Computed values

- ZnIn2SiN4 [I-42m, #121]: r2SCAN bulk modulus B 169 GPa
- Ta3WMo [C2/m, #12]: r2SCAN bulk modulus B 236 GPa
- monochlorogermane [Cmc2_1, #36]: rev-vdW-DF2 net magnetization 0.0 Bohr magnetons per atom
- NaGaSi2O6 [C2/c, #15]: r2SCAN formation energy from the elements -2.7 eV/atom
- Ti3GaC2 [P6_3/mmc, #194]: the RPA on the bulk modulus (on r²SCAN's orbitals) B0 (RPA) 169 GPa
- InGa3O6 [Cm]: HSE06 calculated min. direct gap 3.68 eV; vs measured: In0.5Ga1.5O3 (alloy, monoclinic beta-Ga2O3 type (dominant), C2/m): band gap = 4.55 eV (film)
- Fe3Co4In [P4/mmm, #123]: r2SCAN formation energy from the elements -0.1 eV/atom
- AgSn2Te3 [Immm, #71]: r2SCAN bulk modulus B 50 GPa
- strontium hexahydroxocuprate(II) [P2_1/c, #14]: r²SCAN+rVV10 ρ_calc 4.05 g/cm^3, formation energy ΔEcp relative to the most competing phases -17 meV per atom, cohesive energy (E_coh) 4.30 eV/atom
- CaIn2P2 [P6_3/mmc, #194]: HSE06 calculated band gap 1.2 eV
- rocksalt yttrium(III) nitride: r²SCAN+rVV10 bulk modulus B 173 GPa
- Mn5Co3(100) slab [Cmmm, #65]: r2SCAN surface energy γ 2.3 J/m²